Computed values

Crystal & Symmetry & Case & Functional & Remark & Result & measured \\
\hline
(1 1 0)-oriented IrCoCuAl surface & F-43m & 8.2 Å thick & r2SCAN meta-GGA & - & magnetic moment per atom 0.5 μ_B/atom & - \\
(11-20)-oriented SrMg2Zn2In2 surface & R-3m & 4.6 Å thick & DFT (PBEsol) & - & E_surf 0.7 J/m^2 & - \\
Sr2TiPbO6 & P21/c & neutral vacant O site (Va_O) (site 3 of 3), 40-atom cell, chemical potentials of the pure elements & DFT (PBEsol) & - & formation enthalpy 2.1 eV & - \\
NaZrS2 & R-3m & (11-20) surface, 7.2 Å film & r²SCAN+SOC & - & E_surf 0.8 J/m^2 & - \\
Lu5Sn3O & Fmmm & - & GAM & - & density of electronic states g(E) within roughly 0.4 eV on either side of the Fermi level 0.595 states/eV per atom & - \\
(1 1 0)-oriented BaMgGe surface & P213 & 15.3 Å thick & r²SCAN+D3(BJ)-ATM & - & E_surf 0.7 J/m^2 & - \\
(0 1 0)-oriented MgSc3Zn surface & Cmcm & 9.5 Å thick & HSE06 hybrid DFT & - & WF 3.3 eV & - \\
CoPt3 & - & (111)-oriented film, ~11 Å thick, outermost Co replaced by Zn & DFT (PBEsol) & - & magnetic moment per atom 0.4 μ_B/atom & - \\
iron(II) niobate (FeNb2O6) & C2/m & - & PET-OMat-S (machine-learned potential) & - & mean atomic volume 13 Å³/atom & FeNb2O6 (Pbcn): volume = 11.43 Å³/atom (diffraction) \\
(0 1 0)-oriented Zr2VCN2 surface & Imm2 & 9.0 Å thick & AM05 & doubtful: it includes the strain energy of another functional's geometry & E_surf 1.4 J/m^2 & - \\
Ta2Te3 & C2/m & - & r²SCAN+D3(BJ) & - & average interlayer spacing 7.287 Å & - \\
Sr2AlO3H & I4mm & Ga substituting for Al, 1 in 9 & DFT-LDA & - & theoretical largest gap near EF 3.717 eV; theoretical gap between the highest occupied and lowest unoccupied levels 3.717 eV & - \\